DFT results

MACE-MPA-0 (machine-learned potential) run on Ga₂BAs₃ in Imm2, orthorhombic, biaxial ε∥ = -1%, (010) plane finished: V/N = 20.0 Å³ per atom
PET-OMat-S+D3(BJ) (machine-learned potential) run on AlN in P6₃/mmc, hexagonal finished: V/N = 8.4 Å³ per atom [expt.: AlN (P63mc): volume = 10.43 Å³/atom (diffraction)]
GGA-PBE run on PbCaZr₂O₆ in P4/mmm, tetragonal finished: V/N = 14.4 Å³ per atom
r²SCAN+rVV10 run on PbGe in F-43m finished: V/N = 31.8 Å³ per atom
GGA-PBE run on GaAlNAs in Pmm2 finished: V/N = 16.6 Å³ per atom
GGA-PBEsol run on HfZrMo₂Si₂ in Pmc2₁, orthorhombic, biaxial ε∥ = +1.6%, (001) plane finished: V/N = 16.7 Å³ per atom
PET-OMat-S (machine-learned potential) run on ordered Ta₀.₇₅Nb₀.₂₅C in C2/m, monoclinic, uniaxial strain ε = -0.5% along [001] finished: V/N = 11.3 Å³ per atom
rigid-ion Morse (force field) run on ordered Ge₀.₅Si₀.₅O₂ in P321, trigonal, uniaxial strain ε = -1% along [0001] finished: V/N = 18.1 Å³ per atom
DFT-LDA run on TiSn₃O₆ in P4/mmm, tetragonal finished: V/N = 12.3 Å³ per atom
GFN1-xTB (tight binding) run on ordered W₀.₇₅Mo₀.₂₅S₂ in P-6m2, hexagonal finished: V/N = 17.1 Å³ per atom
PET-OMat-S+D3(BJ) (machine-learned potential) run on 2H-WSe₂ finished: V/N = 20.0 Å³ per atom [expt.: volume = 20.15 Å³/atom (diffraction)]
GGA-PBEsol run on TiSiO4 in Cmmm, -2.25% biaxial strain in the (010) plane finished: V/N = 8.8 Å³ per atom
vdW-DF-cx run on Hf₅NbN₆ in P2/m, monoclinic finished: V/N = 11.4 Å³ per atom
LAK run on FeSi-type PtAl finished: V/N = 14.7 Å³ per atom
PBE+D3(BJ) run on TaTe₂ in Pnma, orthorhombic finished: V/N = 25.5 Å³ per atom [expt.: TaTe2 (C2/m): volume = 26.32 Å³/atom (diffraction)]
r²SCAN run on CdZnSc₄O₈ in F-43m, cubic finished: V/N = 12.6 Å³ per atom
GGA-PBEsol run on α-PbO2-type GeO₂ finished: V/N = 9.6 Å³ per atom [expt.: GeO2 (P42/mnm): volume = 9.21 Å³/atom (diffraction)]
MACE-MPA-0 (machine-learned potential) run on NaLaTi2O6 in P4/mmm finished: V/N = 12.0 Å³ per atom
GGA-PBEsol run on VTa₂NbC₄ in Pmm2, orthorhombic, uniaxial strain ε = -1.5% along [100] finished: V/N = 10.4 Å³ per atom
r²SCAN run on La2YAl3O9 in P-3m1 finished: V/N = 10.6 Å³ per atom
PET-MAD-S 1.6 (machine-learned potential) run on Pd₂Si in P-62m, hexagonal, uniaxial strain ε = +2.4% along [1-100] finished: V/N = 14.2 Å³ per atom [expt.: unstrained Pd2Si (P-62m): volume = 13.94 Å³/atom (diffraction)]
GGA-PBE run on CoVO₄ in Cmmm, orthorhombic finished: V/N = 9.3 Å³ per atom
GGA-PBE run on δ-MoN in P6₃mc, hexagonal, uniaxial strain ε = -1% along [0001] finished: V/N = 10.1 Å³ per atom [expt.: unstrained MoN (P63mc): volume = 10.01 Å³/atom (diffraction)]
GGA-PBEsol run on rutile NbO2 in P42/mnm, at 4 GPa finished: V/N = 11.5 Å³ per atom [expt.: NbO2 (I41/a) at ambient pressure: volume = 11.69 Å³/atom (diffraction)]